rigid-ion Morse (force field) gives hexagonal lithium metaaluminate (LiAlO₂) [P6₃/mmc] (at 12 GPa) a V/N of 9.3 Å³/atom. Measurements on LiAlO2 (P41212) at ambient pressure find a volume of 10.52 Å³/atom (diffraction).
HSE predicts that monoclinic cadmium metasilicate (+2% uniaxial strain along [010]) (remark: doubtful) has a hole effective mass mh* harmonically averaged over directions of 2.959 m₀.
MACE-MPA-0 (machine-learned potential) predicts that monoclinic AsHgIn [C2/m] (+2.4% uniaxial strain along [001], other dimensions held) (remark: doubtful) has an elastic strain energy of 2.384 meV atom⁻¹ and a tension-positive uniaxial stress of 1.075 GPa.
GGA-PBEsol predicts that tetragonal Au₅CdP [P4/mmm] has a N(E) within ~0.2 eV of EF of 0.359 states/eV per atom.